First-principles data

optB88-vdW run on cubic SrTiO3 finished: cell volume per atom = 12 Å³/atom [experimental value: volume = 11.85 Å³/atom (diffraction)]
DFT-PBEsol run on Li2La2GaSi2 (Cmc21) finished: cell volume per atom = 21 Å³/atom
DFT-r2SCAN run on cubic FeMn (Pm-3m) finished: cell volume per atom = 12 Å³/atom
WC run on MgSnN2 (R3m), at 10 GPa finished: cell volume per atom = 13 Å³/atom
WC run on tetragonal MgAlSi (P4/nmm) finished: cell volume per atom = 18 Å³/atom
GFN1-xTB (tight binding) run on Ti4AlN3 (P63/mmc), +3% biaxial strain in the (0001) plane finished: cell volume per atom = 11 Å³/atom [experimental value: unstrained Ti4AlN3 (P63/mmc): volume = 11.33 Å³/atom (diffraction)]
MACE-MPA-0 (machine-learned potential) run on rhombohedral GaAl3O6 (R-3), R-3 order with 12% unlike pairs finished: cell volume per atom = 9 Å³/atom
DFT-PBEsol run on rhombohedral ScAlIn2O6 (R3) finished: cell volume per atom = 11 Å³/atom
rigid-ion Morse (force field) run on tetragonal perovskite SrZrO3, -1.2% biaxial strain in the (001) plane finished: cell volume per atom = 14 Å³/atom [experimental value: unstrained SrZrO3 (Pnma): volume = 13.79 Å³/atom (diffraction)]
MACE-MPA-0+D3(BJ) (machine-learned potential) run on trigonal BiSbTe3 (P3m1), at 0.5 GPa finished: cell volume per atom = 32 Å³/atom
DFT-r2SCAN run on Zr2Ag (I4/mmm) finished: cell volume per atom = 21 Å³/atom [experimental value: volume = 21.08 Å³/atom (diffraction)]
DFT-PBEsol run on tetragonal Pb2TeS (P4/mmm), at 1 GPa finished: cell volume per atom = 29 Å³/atom
r2SCAN+D4 run on zinc-blende SiC finished: cell volume per atom = 10 Å³/atom [experimental value: volume = 10.35 Å³/atom (diffraction)]
DFT-PBEsol run on PbZrO3 (Pbam) finished: cell volume per atom = 14 Å³/atom [experimental value: volume = 14.25 Å³/atom (300 K, diffraction)]
DFT-PBE run on cubic Sn3As4 (Fd-3m) finished: cell volume per atom = 28 Å³/atom
DFT-PBE run on monoclinic Sc2AlGa3N6 (Cm), at 6 GPa finished: cell volume per atom = 10 Å³/atom
DFT-PBEsol run on hexagonal Sc2RuN2O2 (P-6m2) finished: cell volume per atom = 12 Å³/atom
DFT-r2SCAN run on rhombohedral In (R-3m) finished: cell volume per atom = 27 Å³/atom [experimental value: In (I4/mmm): volume = 25.49 Å³/atom (diffraction)]
DFT-PBEsol run on tetragonal MgScSe2I (I-4m2), at 3 GPa finished: cell volume per atom = 27 Å³/atom
DFT-PBEsol run on HgF2 (Fm-3m), at 2.5 GPa finished: cell volume per atom = 14 Å³/atom [experimental value: HgF2 (Fm-3m) at ambient pressure: volume = 14.17 Å³/atom (diffraction)]
DFT-PBEsol run on monoclinic RhPtCu3Al10 (Pm) finished: cell volume per atom = 16 Å³/atom
PET-MAD-S 1.6 (machine-learned potential) run on monoclinic HfTa2Nb4N7 (Cm), +1% biaxial strain in the (001) plane finished: cell volume per atom = 11 Å³/atom
DFT (LDA) run on GaAlNP (Pmm2), +1% biaxial strain in the (001) plane finished: cell volume per atom = 15 Å³/atom
rVV10 run on trigonal InBP2 (P-3m1) finished: cell volume per atom = 18 Å³/atom